Simulation summary

At the r2SCAN meta-GGA level, Na2SrZnAs2 [Pmc21] shows an electron density of states mass of 0.090 m_e, an effective density of conduction states at 300 K of 6.8e+17 per cm³, a distance to the next conduction band of 0.90 eV, a hole mass of 0.50 m_e, a hole density of states mass of 1.2 m_e and an effective density of valence states at 300 K of 3.2e+19 per cm³.

According to r2SCAN meta-GGA, ScPd2Pt [P4/mmm] (remark: metallic, and in good metals electrons carry most of the heat) has an electronic thermal conductivity by Wiedemann Franz at 300 K of 63 W/(m K), a bulk over shear modulus of 2.37, a longitudinal sound speed of 4.82 km/s, a transverse sound speed of 2.50 km/s, a mean sound speed of 2.80 km/s, a Debye temperature of 333 K and a minimum lattice thermal conductivity of 0.87 W/(m K).

According to HSE06 hybrid DFT, AgAuSe2 [C2/m] has a computed band gap of 0.00 eV.

According to r2SCAN meta-GGA, La2AgAl3 [P63/mmc] has an electrons per atom (filled shells, La 5d) of 2.4, a band centre from the Fermi level (filled shells, La 5d) of -1.93 eV, an electrons per atom (filled shells, La 4f) of 0.2, a band centre from the Fermi level (filled shells, La 4f) of -1.29 eV, an electrons per atom (filled shells, Ag 4d) of 9.7 and a band centre from the Fermi level (filled shells, Ag 4d) of -5.23 eV.

At the r2SCAN meta-GGA level, EuBi2S4 [Pnma] shows a nearest neighbours (Bi–S) of 2.63 Å and a nearest neighbours (Eu–S) of 2.98 Å.

At the r2SCAN+rVV10 level, FeSb2Se4 [C2/m] shows a mean Bader charge (Fe) of 0.99 e, a mean Bader charge (Sb) of 1.02 e and a mean Bader charge (Se) of -0.76 e.

According to r2SCAN meta-GGA, YSc2MgCu4 [R-3m] has a colour CIELAB (L*) of 76, a colour CIELAB (a*) of 3, a colour CIELAB (b*) of 9 and a colour CIELAB (C*) of 10.

At the r2SCAN+rVV10 level, ordered VSe0.5S1.5 [C2/m] shows a mean Bader basin volume (V) of 8.9 Å³, a mean Bader basin volume (Se) of 25.1 Å³ and a mean Bader basin volume (S) of 23.5 Å³.

At the r2SCAN+U level, InCr(BO3)2 [R-3] shows a mean Bader basin volume (In) of 11.3 Å³, a mean Bader basin volume (Cr) of 7.7 Å³, a mean Bader basin volume (B) of 1.5 Å³ and a mean Bader basin volume (O) of 12.3 Å³.

At the r2SCAN meta-GGA level, Mg2ZrZn6 [P6/mmm] (remark: metallic, and in good metals electrons carry most of the heat) shows an electronic thermal conductivity by Wiedemann Franz at 300 K (PBEsol) of 31 W/(m K), a bulk over shear modulus of 2.04, a longitudinal sound speed of 4.72 km/s, a transverse sound speed of 2.57 km/s, a mean sound speed of 2.87 km/s, a Debye temperature of 334 K and a minimum lattice thermal conductivity of 0.84 W/(m K).

At the r2SCAN meta-GGA level, Ba2MnNbS6 [Fm-3m] shows an electrons per atom (filled shells, Ba 5p) of 6.0, a band centre from the Fermi level (filled shells, Ba 5p) of -12.59 eV, an electrons per atom (filled shells, Mn 3d) of 5.3, a band centre from the Fermi level (filled shells, Mn 3d) of -3.28 eV, an electrons per atom (filled shells, Nb 4d) of 3.9 and an electrons per atom (filled shells, S 3p) of 4.9.

According to r2SCAN meta-GGA, ScPtSi2 [Cmcm] has a colour CIELAB (L*) of 74, a colour CIELAB (a*) of 3, a colour CIELAB (b*) of 1 and a colour CIELAB (C*) of 3.

At the r2SCAN meta-GGA level, BaAu4Ga4 [P42/nmc] shows an energy of formation of -0.47 eV/atom.

According to r2SCAN+U shifted to the HSE06 gap, FeOF [P42/m] has a refractive index at 589 nm (across c) of 2.03 and a refractive index at 589 nm (along c) of 2.14.

According to r2SCAN meta-GGA, delta-Ti3Hg has a mean Bader charge (Ti) of 0.73 e and a mean Bader charge (Hg) of -2.19 e.

At the HSE06 hybrid DFT level, Sn3Se2S [P-3m1] shows a computed band gap of 0.00 eV.

According to r2SCAN+rVV10, defect chalcopyrite CdGa2Se4 [I-4] has a shear modulus of 21.5 GPa, a Young's modulus of 54.8 GPa, a Poisson ratio of 0.28, a density of 5.28 g/cm³, a hydrostatic bulk modulus of 41.0 GPa and a universal anisotropy index of 1.2. In the lab, CdGa2Se4 (I-4) shows a density of 5.32 g/cm³ (defect chalcopyrite) and a bulk modulus of 41.5 GPa (experimental value quoted from Grzechnik et al.).

At the r2SCAN meta-GGA level, Sr2Ag2Al3 [C2/m] shows a reflectance (450 nm) of 54 %, a reflectance (550 nm) of 55 %, a reflectance (633 nm) of 58 % and a reflectance (650 nm) of 58 %.

According to r2SCAN meta-GGA, HfCo2Pd [P4/mmm] has a magnetisation of 0.38 T and a spin polarisation at Fermi level of -89 %.

At the r2SCAN meta-GGA level, BaB4S7 [Pmn21] shows a mean Bader basin volume (Ba) of 24.9 Å³, a mean Bader basin volume (B) of 3.8 Å³ and a mean Bader basin volume (S) of 23.0 Å³.

At the r2SCAN meta-GGA level, Sc3Zn7Al2 [R-3m] shows a states at the Fermi level per eV per atom of its element (Sc 3d) of 1.61, a states at the Fermi level per eV per atom of its element (Zn 3d) of 0.018 and a states at the Fermi level per eV per atom of its element (Al 3p) of 0.39.

At the r2SCAN meta-GGA level, Ta3Pd [Cmmm] shows a computed band gap of 0.00 eV.

According to r2SCAN meta-GGA, Ag2HgGeSeS3 [Cm] has a hydrostatic bulk modulus of 51.7 GPa.

At the r2SCAN+rVV10 shifted to the HSE06 gap level, CaSb2O4 [C2/m] shows a refractive index at 589 nm (at 3° from a) of 2.08, a refractive index at 589 nm (nearly perpendicular to the ab plane) of 2.13 and a refractive index at 589 nm (along b) of 2.24.